Computed values

Crystal; Symmetry; System; experiment; Theory; Remark; Result
ZrTiSiGe; Pm; -; -; PET-MAD-S 1.6 (machine-learned potential); -; "shear modulus (Hill average) 79.81 GPa; Young's modulus (Hill average) 197.4 GPa; highest zone-centre vibration of the computed cell 406.8 cm⁻¹; Poisson's ratio (Hill average) 0.237; longitudinal speed of sound in a polycrystal 6.261 km/s; transverse speed of sound in a polycrystal 3.677 km/s"
Cu2InSb; Pmn2_1; -; -; DFT-PBEsol; -; volume 18.1 Å³ per atom
ordered In0.5Al0.5Sb0.5P0.5; Pmm2; -; -; TPSS; doubtful: it includes the strain energy of another functional's geometry; formation energy -0.18 eV per atom
Mg3Sb2As2P2; Cmm2; 1/1 SL; -; vdW-DF-cx; -; density of states within about 0.4 eV of the Fermi level 0.251 states/eV per atom
Mn6AgZnC2; P4/mmm; -; -; PET-OMat-S (machine-learned potential); -; volume 11.7 Å³ per atom
ordered ScTa0.5Nb0.5O4; Cmmm; 2/2 SL; -; DFT-PBE; -; calculated band gap 2.25 eV
MnBi2Te4; -; atomically thin sheet, parallel-stacked bilayer, Te on top of Te; -; vdW-DF-cx; -; largest spin moment on one atom 4.285 μB
NaLaTiSnO6; P4mm; 1/1 SL; -; SevenNet-l3i5 (machine-learned potential); -; formation energy -2.56 eV per atom
In2AlGaAsSb3; Pmm2; 1 + 1 superlattice; -; MACE-MPA-0+D3(BJ) (machine-learned potential); -; "transverse speed of sound in a polycrystal 2.004 km/s; elastic Debye temperature 215.2 K"
VMoSSeTe2; P3m1; 1/1 SL; -; PBE+D3(BJ); -; "density of states within about 0.4 eV of the Fermi level 0.342 states/eV per atom; spin polarisation near the Fermi level -23.76 %; largest spin moment on one atom 0.700 μB"
rock-salt AlAs; Fm-3m; -; AlAs (F-43m): formation enthalpy -27.8 kcal/mol (298 K); DFT (LDA); -; formation energy -0.26 eV per atom
PdPtGeSi; Pm; 1/1 SL; -; DFT-PBE; -; formation energy -0.53 eV per atom
LiAsSe2; Cm; -; LiAsSe2 (Cc): volume 21.74 Å³/atom (100 K, diffraction); PET-OMAD-S (machine-learned potential); -; volume 20.5 Å³ per atom
MgCdPbZnTe4; Cm; 1 + 1 superlattice; -; DFT-PBE; doubtful; mean electron effective mass 0.38 electron masses
CdZnTe2; P3m1; -; -; DFT (LDA); -; volume 30.4 Å³ per atom
Cd2MnNiS4; P3m1; 2/2 SL; -; DFT-PBE; -; "density of states within about 0.4 eV of the Fermi level 0.368 states/eV per atom; spin polarisation near the Fermi level -20.72 %; largest spin moment on one atom 4.179 μB"